## Ba$_2$AlTaO$_6$ (space group P4/mmm), -2% isotropic strain within the (001) plane
PBEsol results
average volume per atom: 12.6 Å3/atom

## bcc Fe (space group Im-3m)
LDA results
electronic density of states near the Fermi level (within about 0.2 eV): 0.905 states/eV per atom
mean carrier speed at the Fermi energy: 4.214 10⁵ m/s
DOS spin polarization near E$_F$: 45.53 %
maximum site-projected spin moment: 2.191 μ_B
lab value: ordered moment = 2.175 μB (α, for Fe, 300 K, spin moment)

## NiAs-type MoN (space group P6$_3$/mmc)
vdW-DF-cx results
electronic density of states near the Fermi level (within about 0.2 eV): 0.467 states/eV per atom
mean carrier speed at the Fermi energy: 6.958 10⁵ m/s

## InGa$_3$AlP$_5$ (space group R3m), +2.25% isotropic strain within the (0001) plane
r2SCAN results
lowest zone-centre optic mode frequency (negative when imaginary): 50.62 cm^-1
average electronic part of the relative permittivity: 9.216
zero-frequency electronic refractive index (directional average): 3.036

## Cd2CoWO6 (space group P21/c)
PBE+U results
formation energy: -1.71 eV per atom

## ordered Ta$_{0.5}$Nb$_{0.5}$W (space group Pmmm)
PBEsol results
remark: without LO-TO splitting
highest optical phonon frequency at Γ: 258 cm^-1

## BN, atomically thin sheet, strained +1.6% along both in-plane axes
PBE results
ionization energy: 5.87 eV

## ZrWC$_2$ (space group P-6m2)
r2SCAN results
formation energy: -0.18 eV per atom

## OsRuAs$_4$ (space group P2/m), uniaxially strained by +1.5% along [001]
PET-MAD-S 1.6 (machine-learned potential) results
E$_{strained}$ − E$_{unstrained}$: 4.045 meV/atom
uniaxial normal stress (compression negative): 4.986 GPa

## Li8SnO6 (space group R-3)
revTPSS results
remark: doubtful: it includes the strain energy of another functional's geometry
formation energy: -1.92 eV per atom

## SnS$_2$, atomically thin sheet, strained +0.75% along both in-plane axes
PBE0@PBE results
ionization energy: 7.70 eV

## Ge$_2$SbAuTe$_5$ (space group P3m1), -2% isotropic strain within the (0001) plane
PBE results
calculated energy gap: 0.00 eV

## FeMn (space group Pm-3m)
MACE-MPA-0 (machine-learned potential) results
average volume per atom: 11.1 Å3/atom

## AgMn6VO12 (space group R-3)
PBE+U results
a: 10.63 Å
c lattice constant: 6.513 Å

## fcc Sb
LDA results
average volume per atom: 25.7 Å3/atom
lab value: volume = 24.49 Å³/atom (diffraction)

## NiCoB$_2$ (space group P2$_1$/m)
PBE results
electronic density of states near the Fermi level (within about 0.2 eV): 0.495 states/eV per atom